[HSE06] rhombohedral Pt2CuZn (R-3m, #166): calculated band gap = 0.00 eV
[PBEsol] hexagonal TiIrGe(11-20) (P-6m2, #187), thickness t = 6.4 Å: calculated band gap = 0.00 eV [expt.: bulk TiIrGe (Pnma): band gap 0 eV (a metal, no gap)]
[r²SCAN] tetragonal LuFe2Si2 (I4/mmm, #139): calculated band gap = 0.00 eV
[TM] rhombohedral MoWO3 (R3c, #161): calculated band gap = 0.00 eV
[HSE12s] Mg3YCu3, (0001) film, ~9 Å thick, indexed on the ordered crystal's axes: calculated band gap = 0.00 eV
[HSE06] tetragonal Sr2Ca3Bi2O2 (P-4m2, #115): calculated band gap = 1.34 eV
[HSE06] Pd8GaGe2 (Immm): calculated band gap = 0.00 eV
[r²SCAN] tetragonal Ta3TiVC5(110) (I4mm, #107), thickness t = 8.7 Å: calculated band gap = 0.00 eV
[HISS] Ta8Ru (I4/mmm), (100) surface, 9.7 Å film: calculated band gap = 0.00 eV
[r²SCAN] monoclinic UCuO4(010) (P2_1/c, #14), thickness t = 9.9 Å: calculated band gap = 0.00 eV
[HISS] Ca5ZnO6 (C2/m): calculated band gap = 6.11 eV
[r²SCAN] monoclinic IrAsTe (P2_1/c, #14): calculated band gap = 0.32 eV
[r²SCAN] rhombohedral CsAuF6 (cesium hexafluoroaurate(V)) (R-3m, #166), (11-20) face, thickness t = 8.1 Å: calculated band gap = 2.93 eV
[PBEsol] Ba2Al (C2/m), (010) surface, 9.1 Å film: calculated band gap = 0.00 eV
[LDA] Mg2YAs2, (11-20) film, about 11 Å thick (on the ordered crystal's own axes), with Cd for the outermost Mg: calculated band gap = 0.00 eV
[HISS] orthorhombic ScPtGaAl(110) (Cmc2_1, #36), thickness t = 11.5 Å: calculated band gap = 0.00 eV
[HSE06] La3RhO7 (Cmcm) (remark: doubtful): calculated band gap = 0.97 eV
[HSE06] Ti3Ni3GeSi2 (P-62m), (10-10) surface, 10.5 Å film: calculated band gap = 0.00 eV
[HISS] SrMgSe2 (R-3m), (10-10) surface, 9.5 Å film (remark: doubtful: the cells may differ in a second way, such as a distortion that only some of them made, so their differences needn't come from the stated change): calculated band gap = 2.01 eV
[r²SCAN] orthorhombic Ti2BN(100) (Cmcm, #63), thickness t = 6.2 Å: calculated band gap = 0.00 eV
[r²SCAN] tetragonal BaCrO4 (barium chromate(VI)) (I4_1/a, #88): calculated band gap = 2.71 eV [expt.: BaCrO4 (Pnma): band gap 2.63 eV (powder, UV-visible diffuse reflectance)]
[MS-B86bl] orthorhombic La4Pd3PtP2As2O4 (Fmm2, #42): calculated band gap = 0.00 eV
[HSE06] tetragonal PdNi2Al3(101) (P4/mmm, #123), thickness t = 13.8 Å: calculated band gap = 0.00 eV
[LDA] Sn3Se4S2 (Cm): calculated band gap = 0.60 eV